Simulation summary

Formula; Space group; System; Method; Remark; low-frequency dielectric constant; measured
AlSb; F-43m; -1.5% biaxial strain in the (001) plane; DFT-LDA; -; 13.0; unstrained AlSb (zincblende, F-43m): static permittivity 11.21 (300 K)
alpha-Si₃N₄; -; -; GGA-PBEsol; -; 8.2; static permittivity 7.68 (α, CVD, at 35 GHz, density 3.15 g/cm3)
Ba2TiSnO6; Fm-3m; -; GGA-PBEsol; -; 31.0; -
rock salt KBr; Fm3̄m; -; GGA-PBE; -; 5.7; static permittivity 4.9
Y2O3; R-3c; -0.75% biaxial strain in the (0001) plane; GGA-PBE; -; 16.3; Y2O3 (Ia-3): static permittivity 15 (gate dielectric)
rhombohedral SbI3; R-3; at 4 GPa; PBE+D3(BJ); -; 19.3; SbI3 (R-3) at ambient pressure: static permittivity 9.1 (293 K, at 375 MHz)
Na₂HCl; R3̄m; -; GGA-PBEsol; -; 8.9; -
GaAlAs2; R3m; -; GGA-PBEsol; doubtful; 13.8; -
tetragonal HfO₂; -; 20 GPa; GGA-PBEsol; -; 24.2; HfO2 (phase not stated): static permittivity 25 (gate dielectric)
YScSi₂O₇; C2; under uniaxial strain of -1% in the [100] direction; GGA-PBEsol; -; 10.0; -
WTeO₆; R3̄; -; GGA-PBE; doubtful; 36.7; -
InGaMgO₄; R3m; -; GGA-PBEsol; -; 9.9; -
ZrTiN₂Cl₂; Pmm2; -; PBE+D3(BJ); doubtful; 55.5; -
Ga₂AlN₃; Immm; under uniaxial strain of -2% in the [100] direction; GGA-PBEsol; -; 36.9; -
Ga2Al2P3As; Amm2; +1.8% shear strain between [001] and [010]; GGA-PBEsol; -; 12.0; -
TlCl; Cmcm; +1% (100) biaxial strain; GGA-PBEsol; -; 23.4; unstrained TlCl (CsCl type (B2), Pm-3m): static permittivity 32 (at 0.5 to 1 MHz)
CdZn₂S₃; P3m1; +2.4% (0001) biaxial strain; GGA-PBE; -; 10.6; -
wurtzite LiBr; -; under uniaxial strain of -1.5% in the [11̄00] direction; GGA-PBEsol; -; 4.8; unstrained LiBr (Fm-3m): static permittivity 13.25
rock salt CaTe; -; -; DFT-LDA; -; 12.3; -
chalcopyrite AgAlTe₂; -; -; r2SCAN meta-GGA; -; 9.5; -
PbFCl-type CaFBr; P4/nmm; -; GGA-PBEsol; -; 8.6; -
LaTiBiO₆; P312; -; GGA-PBE; -; 30.4; -
Al₅PAs₄; R3m; -1% (0001) biaxial strain; GGA-PBEsol; -; 11.2; -
LiHS; Ama2; -; GGA-PBEsol; -; 5.3; -